## GaMg3As [Pm-3m]
PET-MAD-S 1.6 (machine-learned potential) results
frequency of the lowest Γ-point optical mode (negative values denote imaginary frequencies): -119.1 cm-1

## Ni9V2Hf [R-3m]
PBE results
formation energy from the elements: -0.29 eV atom⁻¹

## AlNb2C MAX phase, biaxial ε∥ = +0.8%, (11-20) plane
PBEsol results
average DOS within approximately ±0.2 eV of the Fermi level: 0.403 states/eV per atom
energy relative to the unstrained structure: 2.051 meV per atom
mean biaxial stress (tension positive): 2.901 GPa

## RhRu5 [P-3m1], +2.4% biaxial strain parallel to (0001), zero out-of-plane strain
PBE results
theoretical band-gap energy: 0.00 eV

## cubic GaMn3 [Fm-3m], FM
PBEsol results
formation energy from the elements: -0.02 eV atom⁻¹

## CoAgCu [P3m1]
PBE results
remark: not the ground state
magnetization M: 0.52 μ_B/atom

## ordered Hf0.25Zr0.75O2 [Amm2], +0.75% uniaxial deformation along [010]
HSE06@PBE results
theoretical band-gap energy: 6.12 eV

## Si3C [R3m], -2% uniaxial strain along [0001]
PBE results
theoretical band-gap energy: 0.00 eV

## ordered Hf0.75Zr0.25N [Imm2], +2% strain along [010], no Poisson relaxation
r²SCAN results
average DOS within approximately ±0.2 eV of the Fermi level: 0.254 states/eV per atom
energy relative to the unstrained structure: 7.927 meV per atom
axial stress under uniaxial loading (tensile positive): 11.00 GPa

## TiAl [P4/nmm]
SCAN results
average DOS within approximately ±0.2 eV of the Fermi level: 0.922 states/eV per atom
Fermi velocity averaged over the Fermi surface: 2.566 10⁵ m/s

## BaTiO3 (barium metatitanate) [Pm-3m], with the lattice vectors of PbTiO3
PBEsol results
remark: without LO-TO splitting
maximum zone-center phonon frequency (no LO-TO splitting): 499 cm-1
expt.: unstrained BaTiO3 (tetragonal perovskite, P4mm): highest zone-centre phonon = 520 cm⁻¹ (powder, 300 K, Raman spectroscopy)

## 2H-SiC [P63mc], started as wurtzite
r²SCAN results
remark: doubtful: it includes the strain energy of another functional's geometry
relative energy vs. the sphalerite-type polymorph: 3.77 meV per atom

## Zr2SrBaO6 [Cmcm], biaxial ε∥ = +0.8%, (001) plane
r²SCAN results
energy relative to the unstrained structure: 1.655 meV per atom
mean biaxial stress (tension positive): 2.563 GPa

## AlBiTi2O6 [P4/mmm], at 2.5 GPa
r²SCAN results
average DOS within approximately ±0.2 eV of the Fermi level: 0.060 states/eV per atom

## Ba3Mn2Se8 [R-3m]
revPBE results
remark: doubtful: it includes the strain energy of another functional's geometry
formation energy from the elements: -0.95 eV atom⁻¹

## AlGa2PAs2 [Imm2]
PET-OMat-S (machine-learned potential) results
volume per atom: 22.7 Å³/atom

## ordered In1.5Al0.5O3 [R3]
LDA results
conduction-band effective mass: 0.18 m_0

## InAlGa2As2Bi2 [Pm], [001], [010] shear strain component = +3.6%
PBEsol results
avg. NN distance rNN: 2.551 Å
minimum first-shell distance around Al: 2.474 Å
longest Al bond length in the first coordination shell: 2.739 Å

## W2TaMo [Cmm2]
PBE results
theoretical band-gap energy: 0.00 eV

## Ti2AlCuO6 [R3]
r²SCAN results
remark: without LO-TO splitting
maximum zone-center phonon frequency (no LO-TO splitting): 727 cm-1

## LiSbO2 [Pmma]
PBE results
unit-cell parameter a: 4.214 Å
b-axis lattice constant: 4.297 Å
unit-cell edge length c: 6.271 Å
mass per unit volume: 4.700 g/cm^3
avg. NN distance rNN: 2.042 Å
minimum first-shell distance around Sb: 2.152 Å

## Ga4TeSeS2 [Fmm2]
MACE-MPA-0 (machine-learned potential) results
frequency of the lowest Γ-point optical mode (negative values denote imaginary frequencies): -51.17 cm-1

## Ni3Fe5 [Cmmm]
SevenNet-l3i5 (machine-learned potential) results
shear modulus (VRH average): 59.44 GPa
Young's modulus (Voigt–Reuss–Hill average): 156.4 GPa

## Al3P2As [I-4m2]
PET-OMat-S (machine-learned potential) results
bulk modulus K: 77 GPa

## SnGeSi [P3m1], -2% uniaxial strain along [11-20]
GFN1-xTB (tight binding) results
volume per atom: 26.0 Å³/atom

## YGaIn2N4 [Pm]
PBEsol results
conduction-band effective mass: 0.12 m_0

## RhCo [P-6m2], +3% biaxial strain in the (0001) plane
LDA results
average DOS within approximately ±0.2 eV of the Fermi level: 1.156 states/eV per atom
Fermi velocity averaged over the Fermi surface: 3.380 10⁵ m/s
spin polarisation near the Fermi level: -8.94 %
maximum site-projected spin moment: 1.892 μB

## TaMoSe2Te2 [P3m1]
rev-vdW-DF2 results
formation energy from the elements: -0.49 eV atom⁻¹

## ordered W0.25Mo0.75S2 [P-6m2]
PBE+D3(BJ) results
formation energy from the elements: -0.99 eV atom⁻¹

## PbZrSr2O6 [P4/mmm]
PBE results
frequency of the lowest Γ-point optical mode (negative values denote imaginary frequencies): -168.1 cm-1

## zinc-blende SiGe [F-43m]
optB88-vdW results
bulk modulus K: 73 GPa

## SnZn2GeO6 [R3]
PBE results
theoretical minimum direct energy gap: 1.399 eV